SnAl₆ZnN₈ [Pm] (uniaxial [010] strain of -1.5%) was studied in PBE, where its atomic volume equals 11.3 Å^3/atom.
Within rigid-ion Morse (force field), Ti₂SrBaO₆ [Cm] (uniaxial [100] strain of +0.5%) (remark: doubtful) is found to have an atomic volume of 12.5 Å^3/atom.
hexagonal MoP (external pressure of 5 GPa) was studied in LDA, where its atomic volume equals 13.7 Å^3/atom. Experiment gives MoP (P-6m2) at ambient pressure a volume of 14.35 Å³/atom (diffraction).
Be12Ta [I4/mmm] was studied in PBE, where its atomic volume equals 8.7 Å^3/atom.
Within PBEsol, BaCs [C2/m] (uniaxial [010] strain of -1%) is found to have an atomic volume of 76.3 Å^3/atom.
AlGaNP [P3m1] was studied in PBE, where its atomic volume equals 15.7 Å^3/atom.
Within r2SCAN, CsCl-type RuSc is found to have an atomic volume of 16.3 Å^3/atom. In the lab, it shows a volume of 16.43 Å³/atom (diffraction).
Within PBE, SnTi₂PbS₆ [P4/mmm] is found to have an atomic volume of 21.5 Å^3/atom.
ReMoS₄ [Pm] (uniaxial [100] strain of +1%) was studied in r2SCAN+D3(BJ), where its atomic volume equals 17.8 Å^3/atom.
Ga₂NP [P3̄m1] was studied in rVV10, where its atomic volume equals 18.2 Å^3/atom.
Within MACE-MPA-0 (machine-learned potential), SiGe [Iba2] (ε_biax = +3.6% in the (001) plane) is found to have an atomic volume of 20.8 Å^3/atom.
Ga₂SeS [P6̄m2] was studied in rev-vdW-DF2, where its atomic volume equals 23.4 Å^3/atom.